Simulation summary

We ran HSE on CsBa2Th2NbO9 [P-3m1] and found that its cell volume per atom is 17.1 Å3/atom.
We ran r²SCAN on NaNiRhAs2 [I-4m2] (no spin) and found that its cell volume per atom is 17.1 Å3/atom.
When orthorhombic V$_3$NF$_5$ [Pmn2$_1$] is calculated with r²SCAN, the cell volume per atom is 11.7 Å3/atom.
When orthorhombic RbSnIBr$_2$ [Pnma] is calculated with r2SCAN+rVV10, the cell volume per atom is 38.3 Å3/atom.
We ran r²SCAN on tetragonal RbLaTiO$_4$ [P4/nmm] and found that its cell volume per atom is 14.8 Å3/atom.
We ran r2SCAN+rVV10 on orthorhombic potassium germanium bromide [Imma] and found that its cell volume per atom is 31.3 Å3/atom.
We ran r²SCAN on cubic Ba$_2$MgTeO$_6$ [Fm$\bar{3}$m] and found that its cell volume per atom is 13.5 Å3/atom.
When orthorhombic Li$_3$FeH$_5$ [Imm2] is calculated with r²SCAN, the cell volume per atom is 7.6 Å3/atom.
When rhombohedral Tl$_3$SeF [R3c] is calculated with r²SCAN, the cell volume per atom is 28.7 Å3/atom.
We ran r²SCAN on orthorhombic LaPtGa [Pnma] (NM calculation) and found that its cell volume per atom is 21.6 Å3/atom.
When cubic Pd$_6$AuBi [Fm$\bar{3}$m] is calculated with r²SCAN, the cell volume per atom is 16.3 Å3/atom.
We ran r2SCAN+D4 on monoclinic LiCuSbO$_4$ [P2/c] and found that its cell volume per atom is 11.2 Å3/atom.
We ran HSEsol on monoclinic TlInCl$_4$ [P2/c] and found that its cell volume per atom is 30.6 Å3/atom.
When tetragonal LaNi$_2$Sn$_2$ [I4/mmm] is calculated with r²SCAN, the cell volume per atom is 20.8 Å3/atom.
We ran r2SCAN+rVV10 on tetragonal CsCuCd$_2$Se$_3$ [P4$_2$/mmc] and found that its cell volume per atom is 28.1 Å3/atom.
When trigonal La$_2$PBr$_2$ [P$\bar{3}$m1] is calculated with r2SCAN+rVV10, the cell volume per atom is 31.4 Å3/atom.
We ran r²SCAN on orthorhombic scandium oxyhydroxide [Cmc2$_1$] and found that its cell volume per atom is 10.6 Å3/atom.
When tetragonal BaCr$_2$P$_2$ [I4/mmm] is calculated with GGA-PBE, the cell volume per atom is 19.4 Å3/atom.
We ran HSE on tetragonal Na$_2$PtH$_4$ [P4/mmm] and found that its cell volume per atom is 12.9 Å3/atom. In experiments on Na2PtH4 (I4/mmm), the volume is 13.49 Å³/atom (diffraction).
We ran r²SCAN on tetragonal KCuH$_4$ [I4/mcm] and found that its cell volume per atom is 13.7 Å3/atom.
We ran r2SCAN+rVV10 on tetragonal Ni$_4$SiSe [I4/mmm] and found that its cell volume per atom is 12.7 Å3/atom.
When hexagonal KTiCl$_3$ [P6$_3$/mmc] is calculated with r2SCAN+rVV10, the cell volume per atom is 24.6 Å3/atom.
When LaCu2Zn3 [P6/mmm] is calculated with r²SCAN, the cell volume per atom is 16.8 Å3/atom.
We ran GGA-PBE on orthorhombic TbSF [Pnma] and found that its cell volume per atom is 17.2 Å3/atom. When TbSF (P4/nmm) is measured, the volume is 16.55 Å³/atom (diffraction).